Computed values

According to r2SCAN+U, YCu3Cr4O12 (space group Im-3) has an atomic volume of 9.6 A^3/atom.
According to r²SCAN, Zn₂As₂O₇ (space group C2/c, #15) has a formation energy per atom of -1.48 eV atom⁻¹.
According to r²SCAN, Hf7TiO16 (space group P-1) has a density ρ of 9.49 g/cc, a ΔE vs. competing phases of 16 meV per atom and a cohesive energy (E_coh) of 7.67 eV atom⁻¹.
According to HSE06, Ti₇TcO₄₀S₈ (space group P1, #1) has a calculated band gap of 3.05 eV.
At the an optimally tuned hybrid with spin-orbit coupling level, Nb₄Ba₅O₁₅ (space group P3̄m1, #164) shows a calculated band gap of 4.62 eV. In experiments on it, the band gap is 3.78 eV (powder, diffuse reflectance).
At the HSE06 level, GaCu₂BSe₄ (space group I4̄, #82) shows a calculated band gap of 2.11 eV.
At the r2SCAN+rVV10 level, HgBiCsSe₃ (space group Cmcm, #63) shows a net magnetization of 0.00 μ_B/atom.
According to r²SCAN, SnMgY (space group P6̄2m, #189) has a density ρ of 5.05 g/cc, a ΔE vs. competing phases of 70 meV per atom, a cohesive energy (E_coh) of 3.63 eV atom⁻¹ and a DOS at EF of 0.48 per eV per atom.
At the r²SCAN level, baddeleyite-type HfO₂ shows an atomic volume of 11.5 A^3/atom. In experiments on it, the volume is 11.53 Å³/atom (diffraction).
According to r2SCAN+rVV10, Al₂BaSe₄ (space group Cccm, #66) has a net magnetization of 0.00 μ_B/atom.
According to r2SCAN, without spin-orbit coupling, over all directions, SnMgBi₂O₆ (space group R3, #146) has an electron effective mass m* of 0.76 mₑ.
At the r2SCAN+rVV10 level, In5Bi3 (space group I4/mcm) shows a bulk modulus B of 48 GPa.
At the HSE06 level, Sn3WO6 (space group R-3) shows a calculated minimum direct band gap of 1.57 eV.
According to r²SCAN, a (110)-oriented Al₂GeS surface (space group I4̄2d, #122) (remark: on (110), next to Al and Ge) has an E_ads(dissociated H₂, adjacent fragments, r2SCAN) of -0.99 eV.
According to r²SCAN, a (021)-oriented Ag₇Te₂Se₂ surface (space group Cm, #8) has a specific surface energy of 0.14 J/m^2.
According to r²SCAN, pyrochlore Ti₂Y₂O₇ (space group Fd3̄m, #227) has a mean surface energy of the equilibrium morphology of 1.11 J/m^2, a flatness of the Wulff construction of 1, an equilibrium crystal shape (ECS) elongation of 1, a particle sphericity from the Wulff construction of 0.90 and an E_f of a 5 nm nanoparticle of -3.539 eV atom⁻¹.
At the PBEsol level, Ir₂Hf (space group I4₁/amd, #141) shows a bulk modulus B of 269 GPa.
According to r2SCAN+rVV10, a (101̄0)-oriented SrLi₂SiO₄ surface (space group P3₁21, #152) has a semi-local DFT electron affinity (EA) of -0.59 eV and a semilocal ionization energy of 4.73 eV.
At the r²SCAN level, a (110)-oriented Heusler MnCo₂Si surface (space group Fm3̄m, #225) shows a r2SCAN-calculated fluorine adsorption energy ΔE_F of -0.879 eV.
At the r2SCANh level, SnZn₃Cd₁₂S₁₆ (space group I4̄3m, #217) (spin-paired calculation) shows a calculated band gap of 1.59 eV.
According to r²SCAN, the (10-11) surface of Ru4Ir3 (space group R-3m) has a specific surface energy of 2.97 J/m^2.
At the a Pourbaix diagram (r2SCAN+D3, with tabulated energies of ions and oxides) level, AlSb (space group F-43m) (pH: 7) shows an aqueous decomposition free energy ΔG_pbx at 1.23 V and pH 7 of 6.35 eV atom⁻¹, a fraction of non-O, non-H atoms dissolved or released as gas at pH 7 and 1.23 V of 0.00 % and a volume of oxygen-bearing solid decomposition products relative to the original volume at 1.23 V and pH 7 of 1.0.
At the HSE06 level, LiNbO3-type ScFeO₃ shows an atomic volume of 10.8 A^3/atom.
According to PBEsol, eta-carbide-type Co₃Mo₃N has a density ρ of 9.92 g/cc, a ΔE vs. competing phases of 15 meV per atom and a DOS at EF of 1.30 per eV per atom.